Computed values

Q: What does r2SCAN give for a (01-18) slab of Hf2ZrN2 [R-3m, no. 166]?
A: The surface energy is 2.12 J/m².

Q: What does HSE06 with spin-orbit coupling give for GaAl3Sb4 [P-43m, no. 215]?
A: The calculated band gap is 0.90 eV.

Q: What does r2SCAN give for MgCdTe2 [P-4m2, no. 115]?
A: The lattice thermal conductivity along a at 300 K by the Boltzmann equation in r2SCAN is 6.25 W/(m K), the lattice thermal conductivity along b at 300 K by the Boltzmann equation in r2SCAN is 6.25 W/(m K), the lattice thermal conductivity along c at 300 K by the Boltzmann equation in r2SCAN is 5.36 W/(m K), the free path beyond which half of the heat is carried at 300 K by the Boltzmann equation in r2SCAN is 108.7 nm, the mean lattice thermal conductivity with one isotope of each element at 300 K by the Boltzmann equation in r2SCAN is 6.10 W/(m K) and the share of the heat-carrying phonons' scattering that is by four-phonon collisions at 300 K by the Boltzmann equation in r2SCAN is 21.7 %.

Task: estimate the PBEsol result for a (103) slab of Pd2InAl [P4/mmm, no. 123].
Answer: work function 4.57 eV

Task: estimate the r2SCAN0 result for Ba3Mo2O7 [I4/mmm].
Answer: largest atomic moment 1.01 μB and magnetisation 0.00 T

When CaRh2 (Fd-3m) is measured, the band gap is 0 eV (C15, a metal, no gap).
Task: estimate the r2SCAN result for cubic Laves phase CaRh2.
Answer: calculated band gap 0.00 eV

Q: What does vdW-DF-cx give for NbTe5 [Cmcm, no. 63]?
A: The volume is 30.0 Å³ per atom.

As measured, TiS3 (P21/m) has a density of 3.22 g/cm³ (pycnometry).
Q: What does r2SCAN+D4 give for TiS3 [P21/m, no. 11]?
A: The density is 3.20 g/cm³ and the energy above competing phases is -21 meV/atom.

Task: estimate the r2SCAN+rVV10 result for PtTh3Te2 [C2/m, no. 12].
Answer: density 10.34 g/cm³, energy above competing phases -14 meV/atom, cohesive energy 6.33 eV/atom and states at Fermi level 0.59 per eV per atom

In experiments on Co2Te3O8 (C2/c), the formation enthalpy is -1514 kJ/mol (powder, 298.15 K, acid-solution calorimetry in 5 N HCl).
Task: estimate the r2SCAN+U result for spiroffite-type Co2Te3O8.
Answer: energy of formation -1.26 eV per atom

Q: What does r2SCAN give for Sr3Rh2Sb2 [Pbcm, no. 57]?
A: The energy of formation is -0.92 eV per atom.

Task: estimate the r2SCAN result for Fe5Co [Cmmm, no. 65].
Answer: energy of formation -0.09 eV per atom